First-principles data

formula & symmetry & system & theory & remark & result & measured \\
\hline
Ba$_3$InS$_4$Cl & I4/mcm, tetragonal & lattice parameters and atomic positions from r2SCAN+rVV10 & B3LYP & - & computed lowest direct bandgap 4.39 eV & - \\
AlB2-type CrB$_2$ & - & - & r2SCAN+D3 & in its own antiferromagnetic order & net magnetization 0.00 μB per atom & - \\
olivine-type Cd$_2$GeO$_4$ & - & with r2SCAN cell and atomic positions & r2SCAN with independent particles and HSE06's gap, where absorption reaches 1 per μm & - & computed optical bandgap 3.57 eV & band gap = 3.15 eV (indirect) \\
spinel CdIn$_2$O$_4$ & - & - & r2SCAN meta-GGA & - & E$_{coh}$ 4.16 eV per atom & - \\
YB$_6$ & Pm$\bar{3}$m, cubic & - & BEEF-vdW & - & cell parameter a 4.097 angstrom & a = 4.1 Å (CaB6 type, polycrystal, Y-rich phase boundary) \\
CdI2-type MgI2 & P-3m1 & on the r2SCAN+rVV10 structure & RPA & - & heat of formation -1.29 eV per atom & formation enthalpy = -86 kcal/mol (298 K) \\
BaSnS$_2$ & P2$_1$/c, monoclinic & lattice parameters and atomic positions from r2SCAN+rVV10 & QSGW & - & computed band gap 3.14 eV & band gap = 2.4 eV (monoclinic) \\
cubic perovskite LiBaF$_3$ & - & - & DFT (PBE) & - & heat of formation -3.49 eV per atom & - \\
ZnSb2O6 & P42/mnm & on the r2SCAN structure & G₀W₀@r2SCAN & - & computed lowest direct bandgap 3.25 eV & band gap = 3.38 eV (tri-rutile, single crystal, optical absorption) \\
K$_2$WO$_4$ & C2/m, monoclinic & - & BLYP & - & cell parameter a 12.656 angstrom; lattice parameter b 6.365 angstrom; c 7.764 angstrom; β angle 116.34 ° & a = 12.39, b = 6.105, c = 7.56 Å (crystal structure determination, on the paper's own axes) \\
Ce$_2$O$_3$ & P$\bar{3}$m1, trigonal & structure optimized with r2SCAN+U & HSE06 hybrid DFT & - & computed band gap 2.88 eV & band gap = 2.4 eV \\
AuBe5-type ZrNi$_5$ & F$\bar{4}$3m, cubic & - & r2SCAN meta-GGA & - & local spin moment on Zr 0.12 Bohr magnetons; local spin moment on Ni 0.71 Bohr magnetons & - \\